First-principles data

RhHfLiGe [F-43m, no. 216]
functional: r²SCAN
lattice constant a: 6.181 Å
density: 10.15 g/cm³
mean distance to the nearest neighbour: 2.676 Å

BaSb2B2O7 [R32, no. 155]
functional: r²SCAN
lattice constant a: 5.102 Å
lattice constant c: 22.03 Å
density: 5.160 g/cm³
mean distance to the nearest neighbour: 1.668 Å

Ru2WNbTa2 [Cmmm, no. 65], +3% uniaxial strain along [001]
functional: r²SCAN
lattice constant a: 4.415 Å
lattice constant b: 13.44 Å
lattice constant c: 3.283 Å
density: 14.34 g/cm³
mean distance to the nearest neighbour: 2.749 Å
shortest distance from Ru to its first shell of neighbours: 2.747 Å

C11b AlCr2
functional: r²SCAN
lattice constant a: 2.929 Å
lattice constant c: 8.638 Å
density: 5.869 g/cm³
mean distance to the nearest neighbour: 2.443 Å
shortest distance from Cr to its first shell of neighbours: 2.356 Å
longest distance from Cr to its first shell of neighbours: 2.356 Å
lab value: a = 3, c = 8.65 Å (tetragonal MoSi2 type, 298 K, powder neutron diffraction), density 5.633 g/cm³ (X-ray)

tetragonal SiS2 [I-42d], +1.6% biaxial strain in the (110) plane
functional: r²SCAN
lattice constant a: 5.552 Å
lattice constant c: 8.833 Å
density: 2.251 g/cm³
mean distance to the nearest neighbour: 2.139 Å
shortest distance from S to its first shell of neighbours: 2.139 Å
longest distance from S to its first shell of neighbours: 2.141 Å
lab value: unstrained SiS2 (I-42d): a = 5.42, c = 8.718 Å (diffraction); unstrained SiS2 (orthorhombic, Ibam): density 2.02 g/cm³

Ag2CaSe2 [P-3m1, no. 164]
functional: r²SCAN
lattice constant a: 4.333 Å
lattice constant c: 7.120 Å
density: 5.935 g/cm³
mean distance to the nearest neighbour: 2.795 Å

IrIn6 [P4/mmm]
functional: r²SCAN
lattice constant a: 4.590 Å
lattice constant c: 7.991 Å
density: 8.691 g/cm³
mean distance to the nearest neighbour: 2.902 Å
shortest distance from Ir to its first shell of neighbours: 2.765 Å
longest distance from Ir to its first shell of neighbours: 2.765 Å

TaNbPd4 [Pmmm]
functional: r²SCAN
lattice constant a: 2.858 Å
lattice constant b: 3.877 Å
lattice constant c: 8.426 Å
density: 12.44 g/cm³
mean distance to the nearest neighbour: 2.784 Å

SnGeSeTe [R3m]
functional: r²SCAN
lattice constant a: 4.205 Å
lattice constant c: 22.13 Å
density: 5.850 g/cm³
mean distance to the nearest neighbour: 2.825 Å
shortest distance from Sn to its first shell of neighbours: 2.820 Å
longest distance from Sn to its first shell of neighbours: 2.820 Å

magnetite (Fe3O4) [Fd-3m, no. 227]
functional: r²SCAN
lattice constant a: 8.451 Å
density: 5.096 g/cm³
mean distance to the nearest neighbour: 1.962 Å
shortest distance from O to its first shell of neighbours: 1.922 Å
longest distance from O to its first shell of neighbours: 2.061 Å
lab value: a = 8.397 Å (inverse spinel, X-ray diffraction), density 5.17 g/cm³ (magnetite, specific gravity)

MgAgAs-type PtTiGe, at 3 GPa
functional: r²SCAN
lattice constant a: 5.916 Å
density: 10.12 g/cm³
mean distance to the nearest neighbour: 2.562 Å
shortest distance from Ge to its first shell of neighbours: 2.562 Å
longest distance from Ge to its first shell of neighbours: 2.562 Å
change in volume: -1.697 %
lab value: PtTiGe (F-43m) at ambient pressure: a = 5.935 Å (powder, diffraction)

C4O6 [P21/c], at 2 GPa
functional: r²SCAN+D3(BJ)
lattice constant a: 4.563 Å
lattice constant b: 5.583 Å
lattice constant c: 8.777 Å
density: 2.375 g/cm³
mean distance to the nearest neighbour: 1.277 Å
shortest distance from O to its first shell of neighbours: 1.188 Å

LuNaO2 [P63/mmc, no. 194]
functional: r²SCAN
lattice constant a: 3.307 Å
lattice constant c: 11.18 Å
density: 7.216 g/cm³
mean distance to the nearest neighbour: 2.304 Å
shortest distance from Lu to its first shell of neighbours: 2.235 Å
longest distance from Lu to its first shell of neighbours: 2.235 Å

ZnIn4N4S [R3m], -1% biaxial strain in the (0001) plane
functional: r²SCAN
lattice constant a: 3.540 Å
lattice constant c: 44.44 Å
density: 6.328 g/cm³
mean distance to the nearest neighbour: 2.128 Å
shortest distance from N to its first shell of neighbours: 1.942 Å
longest distance from N to its first shell of neighbours: 2.190 Å

Ir2HfSc [C2/m, no. 12]
functional: r²SCAN
lattice constant a: 6.241 Å
lattice constant b: 6.983 Å
lattice constant c: 3.118 Å
density: 14.86 g/cm³
mean distance to the nearest neighbour: 2.812 Å
mean distance from Hf to its 14 nearest neighbours: 2.997 Å

AlTe [R3m, no. 160], at 1.5 GPa
functional: r²SCAN+D3(BJ)
lattice constant a: 4.035 Å
lattice constant c: 25.19 Å
density: 4.336 g/cm³
mean distance to the nearest neighbour: 2.594 Å
shortest distance from Al to its first shell of neighbours: 2.535 Å
longest distance from Al to its first shell of neighbours: 2.653 Å